DFT results

rhombohedral Al1 In1 N2 (#166), under 6 GPa pressure by DFT (PBEsol) → volume per atom 10.2 Å³/atom
trigonal Al4 As1 Sb3 (#156), -1.5% strain applied along the [0001] axis by PET-OMat-S (machine-learned potential) → volume per atom 28.3 Å³/atom
orthorhombic Ca1 Cd1 S4 Zn2 (#38) by r2SCAN meta-GGA → volume per atom 23.5 Å³/atom
Mg2Cd4TeSSe4 (C2/m) by r2SCAN meta-GGA → volume per atom 22.7 Å³/atom
cubic Al1 Cl6 Cs2 Li1 (#225), +2.25% (111) biaxial strain by vdW-DF-cx → volume per atom 25.4 Å³/atom
monoclinic Ir3 Ni1 Ru2 Sc6 (#12), +1% strain applied along the [010] axis by HSE06 hybrid DFT → volume per atom 16.3 Å³/atom
orthorhombic Co1 Cu1 Ge4 Mn2 Y2 (#21) by MACE-MPA-0 (machine-learned potential) → volume per atom 17.1 Å³/atom
rhombohedral Al3 Ga2 P5 (#160), under 4 GPa pressure by GFN1-xTB (tight binding) → volume per atom 20.7 Å³/atom
rhombohedral N3 W1 Y1 (#161), -2% strain applied along the [11-20] axis by DFT (PBEsol) → volume per atom 11.9 Å³/atom
orthorhombic Cd2 Cs1 Cu2 K1 S4 (#35) by r2SCAN meta-GGA → volume per atom 26.1 Å³/atom
monoclinic C1 Ge3 Si3 Sn1 (#6) by DFT (PBEsol) → volume per atom 20.0 Å³/atom
FePt (Pmma) by HSE06 hybrid DFT → volume per atom 14.4 Å³/atom [observed: FePt (P4/mmm): volume 13.70 Å³/atom (diffraction)]
tetragonal Ag1 Cd2 In1 S4 (#121) by PET-MAD-S 1.6 (machine-learned potential) → volume per atom 25.0 Å³/atom
Ca2AlNO2 (Cmc21) by HSE06 hybrid DFT → volume per atom 14.7 Å³/atom
L12 PdCu3 (#221), under 4.5 GPa pressure by DFT-LDA → volume per atom 11.6 Å³/atom [observed: PdCu3 (Pm-3m) at ambient pressure: volume 12.56 Å³/atom (diffraction)]
rhombohedral Ag1 Al2 Sc3 Se8 (#160) by MACE-MPA-0 (machine-learned potential) → volume per atom 24.3 Å³/atom